Q: What does r2SCAN meta-GGA give for Ti3C2Cl2 in R-3m?
A: The computed band gap is 0.00 eV.

Task: estimate the HSE06 hybrid DFT result for SnPrNaSe3 in C2 (remark: 4f levels left out).
Answer: computed band gap 2.11 eV

Q: What does G0W0 with spin-orbit coupling give for HfPt2S6 in P-31m?
A: The computed band gap is 2.03 eV.

Task: estimate the HSE06 hybrid DFT result for CdHgAs2P2 in C2.
Answer: computed band gap 1.22 eV

Q: What does HSE06 hybrid DFT give for In7As3Te6 in F222?
A: The computed band gap is 0.89 eV.

Q: What does r2SCAN meta-GGA give for SnTi2O6 in P321?
A: The computed band gap is 2.70 eV.

Task: estimate the DD-r2SCANH with spin-orbit coupling result for MoGa2N4 in R-3.
Answer: computed band gap 3.30 eV

Q: What does HSE06 hybrid DFT give for Pb7Sb2F20 in Imm2?
A: The computed band gap is 5.72 eV.

Task: estimate the r2SCAN meta-GGA result for NaCa2Nb3N6 in C2/m.
Answer: computed band gap 0.00 eV

Q: What does HSE06 hybrid DFT give for PrK2SbS4 in Cm (remark: 4f levels left out)?
A: The computed band gap is 1.42 eV.

Q: What does r2SCAN+rVV10 give for PbTe2 in Pa-3 (remark: without spin-orbit coupling)?
A: The computed band gap is 0.35 eV.

Task: estimate the HSE06+D3 result for aluminum antimonide.
Answer: computed band gap 1.71 eV
In experiments on AlSb (F-43m), the band gap is 1.6 eV.

Q: What does HSE06 hybrid DFT give for LuN in Fm-3m?
A: The computed band gap is 0.89 eV.
When LuN (Fm-3m) is measured, the band gap is 1.55 eV (rock-salt).

Q: What does r2SCAN+rVV10 give for CaNa2Te in I4/mmm?
A: The computed band gap is 0.00 eV.

Q: What does HSEsol give for NbRhGe in F-43m?
A: The computed band gap is 1.31 eV.

Task: estimate the HSE06 hybrid DFT result for NaBiSe2 in C2/c.
Answer: computed band gap 1.02 eV

Q: What does r2SCAN meta-GGA give for Zn17Ca2 in R-3m?
A: The computed band gap is 0.00 eV.

Task: estimate the r2SCAN+rVV10 result for Au2Pd7Sc3 in Cmmm.
Answer: computed band gap 0.00 eV

Task: estimate the r2SCAN meta-GGA result for silicon phosphide in P42/m.
Answer: computed band gap 1.41 eV
In experiments on SiP (Cmc21), the band gap is 1.71 eV.

Q: What does r2SCAN meta-GGA give for Cd2Cs2Te3 in C2/c?
A: The computed band gap is 1.71 eV.

Q: What does HSE06 hybrid DFT give for ordered W0.75Mo0.25Te2 in P63/mmc?
A: The computed band gap is 1.24 eV.

Q: What does HSE06 hybrid DFT give for HgAsP in Pna21?
A: The computed band gap is 1.28 eV.

Task: estimate the r2SCAN meta-GGA result for Al4Na4Si19 in I-43m.
Answer: computed band gap 0.62 eV

Q: What does HSE06 hybrid DFT give for CuAgP4 in P21/c?
A: The computed band gap is 1.36 eV.

Q: What does DD-r2SCANH with spin-orbit coupling give for RuFeSi4 in Cmce?
A: The computed band gap is 0.76 eV.

Q: What does r2SCAN meta-GGA give for Nb2Ta2SnTi3Al4O24 in Pm?
A: The computed band gap is 2.47 eV.

Task: estimate the HSE06 hybrid DFT result for Pd3NiO8 in P4332.
Answer: computed band gap 3.07 eV

Q: What does HSE06 hybrid DFT give for BiCuTe2 in R3m (remark: without spin-orbit coupling)?
A: The computed band gap is 0.85 eV.

Task: estimate the HSE06 hybrid DFT result for SnZnLi2S4 in I-4.
Answer: computed band gap 3.35 eV
When SnZnLi2S4 (phase not stated) is measured, the band gap is 2.87 eV.

Q: What does HSE06 hybrid DFT give for PdSnS in Pca21?
A: The computed band gap is 0.31 eV.

Task: estimate the r2SCAN+U+rVV10 result for CuCs2SbCl6 in Fm-3m.
Answer: computed band gap 1.32 eV
In the lab, CuCs2SbCl6 (double perovskite, Fm-3m) shows an optical gap of 1.5 eV (film, 298 K, direct, UV-Vis Tauc plot).

Task: estimate the r2SCAN meta-GGA result for L10 IrTa.
Answer: computed band gap 0.00 eV